DFT results

At the MACE-MPA-0 (machine-learned potential) level, Ta5NbS8 (Pm) (at 4.5 GPa) shows a volume of 19 Å³ per atom. At the PET-MAD-S 1.6+D3(BJ) (machine-learned potential) level, C$_{18}$H$_{10}$Cl$_2$O$_2$S$_2$ (P$\bar{1}$, No. 2) shows a volume of 11 Å³ per atom. Experiment gives C18H10Cl2O2S2 (P-1) a volume of 11.20 Å³/atom (130 K, diffraction). At the optB86b-vdW level, C3 Cr1 Ti1 W1 (P$\bar{6}$m2, No. 187) (P$\bar{6}$m2 configuration, 14% heteroatomic pairs) (remark: doubtful: it includes the strain energy of another functional's geometry) shows an energy of formation of -0.2 eV per atom. According to MACE-MPA-0 (machine-learned potential), Al4 Pt2 V1 (R$\bar{3}$m, No. 166) (remark: not the ground state) has an elastic constant C44 of 74.80 GPa, a highest zone-centre vibration of the computed cell of 323.9 cm⁻¹, a Poisson's ratio (Hill average) of 0.279, a longitudinal speed of sound in a polycrystal of 5.578 km/s, a transverse speed of sound in a polycrystal of 3.089 km/s and an elastic Debye temperature of 412.0 K. According to OFR2, Ge1 Nb2 Pt2 Si1 (Pmc2$_1$, No. 26) (at the lattice parameters of Nb$_2$Ni$_2$GeSi) has a calculated band gap of 0.0 eV. At the PBEsol+DMFT level, Co2 Ir1 Ti3 (P$\bar{3}$m1, No. 164) shows a largest lasting moment of a d shell in the paramagnet of 0.785 μB, a largest instantaneous moment of a d shell of 1.617 μB and a mass enhancement of the quasiparticles of 1.864. At the HSE06+BSE level, lutetium trichloride (P6$_3$/m, No. 176) (at the lattice parameters of NpCl$_3$) (remark: doubtful) shows a binding energy of the lowest direct exciton of 0.621 eV and a refractive index at 589 nm with excitons of 2.111. According to DFT-r2SCAN, Au2 Nb1 (P6/mmm, No. 191) (-4.5% equibiaxial strain in (11$\bar{2}$0)) has a density of states within about 0.2 eV of the Fermi level of 0.288 states/eV per atom, an energy relative to the unstrained cell of 97.89 meV/atom and a mean in-plane stress, positive in tension of -22.59 GPa. At the DFT-PBEsol level, MgCuAgI4 (Aem2) shows a volume of 33 Å³ per atom. At the DFT-HSE06 level, Ag1 Cd1 Y2 (P4/mmm, No. 123) (+1.2% equibiaxial strain in (001)) shows a density of states within about 0.2 eV of the Fermi level of 0.560 states/eV per atom and a mean Fermi velocity of 5.594 10⁵ m/s. According to DFT-r2SCAN, I1 K1 O6 Pt1 (P312, No. 149) has an elastic constant C33 of 50.28 GPa, an elastic constant C44 of 16.99 GPa, a Poisson's ratio (Hill average) of 0.295, a longitudinal speed of sound in a polycrystal of 4.296 km/s, a transverse speed of sound in a polycrystal of 2.315 km/s and an elastic Debye temperature of 308.3 K. According to DFT-r2SCAN, As3 Li1 O8 (C2/m, No. 12) (remark: doubtful) has a hole mass (harmonic mean over directions) of 2.416 m_e.